DFT results

formula, space group, case, experiment, functional, remark, result
Hg2Zn2As2BrCl, "P3m1, trigonal", -, -, PBEsol, -, ρ_calc 6.302 g/cm3; mean nearest-neighbour (NN) spacing 2.502 angstrom; cell length a 4.156 angstrom; lattice parameter c 14.04 angstrom; average As-site bond length (4 nearest neighbors) 2.437 angstrom
RbLaZr2S6, P4/mmm, -, -, SevenNet-l3i5 (machine-learned potential), -, E_form -1.6 eV/atom
Mg2Zn2Si4P3N5, "P1, triclinic", "+2% uniaxial strain along [100], other dimensions held", -, PET-OMat-S (machine-learned potential), -, energy difference ΔE with respect to the unstrained lattice 4.712 meV atom⁻¹; uniaxial stress (tension positive) 5.427 GPa
V3Se4, -, isolated sheet, -, PBEsol, -, density of states within about 0.2 eV of the Fermi energy 0.977 states/eV per atom; spin polarization around the Fermi energy 79.64 %; largest atomic spin magnetic moment 1.953 Bohr magnetons
InAl2As3, Imm2, -, -, HSE06@PBE, -, computed lowest direct bandgap 1.568 eV
BaTiO2S, "Pmm2, orthorhombic", -2.4% biaxial strain in the (010) plane, -, PBEsol, -, d_max from Ba to its first coordination shell 3.074 angstrom; ε⊥ (normal to the (010) plane) 0.730 %
In4P3As, "Amm2, orthorhombic", -, -, PBEsol, -, computed Eg 0.4 eV
MgZn2O3, "P63mc, hexagonal", +3% biaxial strain in the (10-10) plane, -, PBE, doubtful: the differences between the cells may be largely numerical noise or rounding, electron band mass 0.21 mₑ
CsTiICl2, "P4/mmm, tetragonal", -1.5% uniaxial strain along [100], -, PBEsol, -, net magnetization 0.4 μB per atom
Pb3Ge5, Pmm2, on the lattice of Sn3Ge5, -, r²SCAN, -, density of states within about 0.2 eV of the Fermi energy 0.121 states/eV per atom
Hf2ZrO6, "P-3m1, trigonal", -, -, r2SCAN+rVV10, doubtful: it includes the strain energy of another functional's geometry, E_form -3.9 eV/atom
Ta2O5, Cmmm, -, "Ta2O5 (Amm2): band gap 4.0 eV (powder, diffuse reflectance)", r2SCAN+rVV10, -, computed lowest direct bandgap 3.282 eV
Ga3AlN2Sb2, "Cm, monoclinic", -, -, PBEsol, -, average volume per atom 18 Å³/atom
PdNi2, "C2/c, monoclinic", -, -, PBEsol, -, average volume per atom 12 Å³/atom
Fe2PtNi5, P4/mmm, -, -, PBE, -, net magnetization 1.2 μB per atom
La5YO9, "P3m1, trigonal", -, -, HSE06@PBE, doubtful, computed lowest direct bandgap 5.731 eV
Sr2LaCr3O8, P4/mmm, -, -, PBE+U, -, cell length a 3.956 angstrom; lattice parameter c 11.85 angstrom
GeSi4C5, "R3m, rhombohedral", at 2.5 GPa, -, GFN1-xTB (tight binding), -, average volume per atom 12 Å³/atom
TaNb2VC2, "Cm, monoclinic", "+3.6% uniaxial strain along [100], other dimensions held", -, MACE-MPA-0 (machine-learned potential), -, energy difference ΔE with respect to the unstrained lattice 15.84 meV atom⁻¹; uniaxial stress (tension positive) 9.867 GPa
HfSi3C2Ge2, "Amm2, orthorhombic", at 10 GPa, -, PET-OMAD-S (machine-learned potential), doubtful: it relaxed to a cell whose proportions differ from the given one's by over 8%, average volume per atom 15 Å³/atom
TlSbS3, "Pnma, orthorhombic", -, -, LAK, doubtful: it includes the strain energy of another functional's geometry, E_form -0.3 eV/atom
Mg2TiGeO6, "R3, rhombohedral", -1.6% biaxial strain in the (10-10) plane, -, PBE+U, -, electron band mass 1.41 mₑ
PbZnSnSe4, "I-4, tetragonal", -1% uniaxial strain along [001], -, r²SCAN, -, average transverse strain 0.258 %
Ta2WMoSe8, "Pmm2, orthorhombic", +3.6% biaxial strain in the (010) plane, -, PBE+D3(BJ), doubtful, density of states within about 0.4 eV of the Fermi energy 0.462 states/eV per atom